Calculated properties

| compound | space group | case | theory | remark | result | observed |
|---|---|---|---|---|---|---|
| HgZn7In8P8S8 | P1 | - | HSE06 | - | computed SOC-corrected band gap 1.52 eV; ρ_calc 4.61 g/cm³; energy relative to competing phases 56 meV/atom | - |
| orthorhombic ZrSn2 | Fddd | - | r²SCAN | - | magnetic moment per atom 0.00 Bohr magnetons per atom | - |
| tetragonal Ba3Y2O6 | I4/mmm | - | r²SCAN | - | hole polaron level above the VBM 1.40 eV; hole self-trapping energy 0.454 eV | - |
| tetragonal ThRu2Si2 | I4/mmm | (001) face | the study of adsorption in the RPA (on RPBE's orbitals and structures) | - | RPA site-preference energy of CO (top minus best other site) 0.13 eV | - |
| orthorhombic germanium diselenide (GeSe2) | Fdd2 | - | TASK | - | computed Eg^dir − Eg (TASK) 0.09 eV | - |
| hexagonal YMn6Ge6 | P6/mmm | - | r²SCAN | - | maximum local moment m_max 2.46 μ_B; magnetisation μ0M 0.00 T; absolute DOS spin polarization at EF 0.00 %; energy of the lowest non-ferromagnetic order relative to the ferromagnetic state -18 meV per magnetic atom | ordered moment 1.98 μB (for Mn, 2 K, neutron diffraction) |
| tetragonal MoBe8Sn4Si3As16 | I-4 | - | r²SCAN | - | ρ_calc 4.81 g/cm³; energy relative to competing phases 69 meV/atom; cohesive energy per atom 3.60 eV per atom | - |
| CuBiSbAs | P4/mmm | (100) surface | the study of adsorption in HSE06+D4 (starting from r2SCAN's structures) | - | hydrogen adsorption energy E_ads at the HSE06-D4 level -0.11 eV | - |
| monoclinic antimony(III) telluride (Sb2Te3) | C2/m | - | G0W0 from r2SCAN (with r2SCAN's spin-orbit coupling added) | - | computed minimum direct band gap (G0W0+SOC) 0.50 eV; computed difference between the direct and fundamental band gaps (G0W0+SOC) 0.08 eV | - |
| Ti2Nb3C5 | Immm | - | r²SCAN | - | magnetic moment per atom 0.00 Bohr magnetons per atom | - |
| monoclinic Ba2ErBiO6 | C2/m | erbium-site calcium | the study of a defect (r2SCAN, against HSE06's band edges) | - | defect formation energy at mid-gap under the most favorable growth conditions -0.03 eV | - |
| orthorhombic CaRhSb | Pnma | - | r2SCAN+rVV10 | - | ρ_calc 6.83 g/cm³; energy relative to competing phases 5 meV/atom; cohesive energy per atom 4.50 eV per atom; D(EF) 0.49 per eV per atom | - |
| CaPtSi | P213 | - | r²SCAN | - | rigidity modulus 24 GPa; modulus of elasticity 65 GPa | - |
| rutile TaO2 | P42/mnm | (100) surface | r²SCAN | - | H adsorption energy (r2SCAN) -0.22 eV | - |
| orthorhombic Ag3PTe4 | Pmn2_1 | neutral vacant silver site | r²SCAN | - | change in total supercell magnetisation on introducing a vacancy 0.00 μ_B | - |
| tetragonal tungsten disilicide | - | zinc interstitial | r²SCAN | - | Zn binding energy (one added atom) -5.27 eV; insertion voltage for a single Zn atom -2.63 V; change in cell volume induced by one extra zinc atom 19.3 Å3; ΔM_tot of the cell on adding one Zn atom 0.00 μ_B | - |
| hexagonal InGaSe3 | P6_1 | (11-20) face | r2SCAN+rVV10 | about 0.3 eV less on a face of like energy | CBM depth below vacuum (semi-local functional) 4.30 eV; semilocal ionisation potential IP = E_vac − EV 6.16 eV | - |
| monoclinic AuTa3O8 | P2_1/c | - | r²SCAN | - | rigidity modulus 51 GPa; modulus of elasticity 130 GPa | - |
| Cu2GeTeSe2 | Imm2 | - | r2SCAN+rVV10 | - | ρ_calc 5.88 g/cm³; energy relative to competing phases 12 meV/atom; cohesive energy per atom 3.59 eV per atom | - |
| trigonal Li3Cu2Zn4 | P-3m1 | - | r2SCAN+rVV10 | - | formation energy per atom -0.16 eV per atom | - |
| ζ-niobium(V) oxide | - | (11-1) face | r²SCAN | - | E_surf 0.90 J m-2 | - |
| orthorhombic TmRuZn | Imma | - | r²SCAN | - | atomic volume 17.3 Å³/atom | - |
| monoclinic In15IrSe16S8 | Cm | - | r2SCAN+rVV10 | - | ρ_calc 4.41 g/cm³; energy relative to competing phases 142 meV/atom; cohesive energy per atom 3.43 eV per atom | - |
| tetragonal CrPd5As | P4/mmm | - | r²SCAN | - | formation energy per atom -0.30 eV per atom | - |
| monoclinic YRh3P2 | C2/m | (001) face | r²SCAN | - | work function φ 3.62 eV | - |
| monoclinic Ca7Cu16CrS16 | C2/m | (111) face | r²SCAN | - | E_surf 0.37 J m-2 | - |
| monoclinic Mg2Si2As3P | C2 | - | r²SCAN | - | high-frequency relative permittivity used in polaron modelling 8.46; total (electronic + ionic) dielectric constant used for polaron modeling 10.7; ⟨ħω_LO⟩ 47 meV | - |
| orthorhombic Ba2CdAs2 | Cmc2_1 | arsenic-site selenium | a hydrogen-like model (on r2SCAN's band mass) | a hydrogen-like estimate | DD-RSH-CAM donor ionization energy 0.01 eV; deepest defect level from the nearest band edge (DD-RSH-CAM) 0.01 eV | - |
| CdSbO3 | R3 | - | DD-RSH-CAM with spin-orbit coupling | - | computed bandgap 2.83 eV | - |
| tetragonal Pd4Au | I4/m | - | r²SCAN | - | magnetic moment per atom 0.26 Bohr magnetons per atom | - |
| InSbSe | P-3m1 | - | HSE06 | - | computed lowest direct bandgap 0.43 eV | - |
| rhombohedral In6IrO12 | R-3 | - | r2SCAN+rVV10 | - | rigidity modulus 64 GPa; modulus of elasticity 171 GPa | - |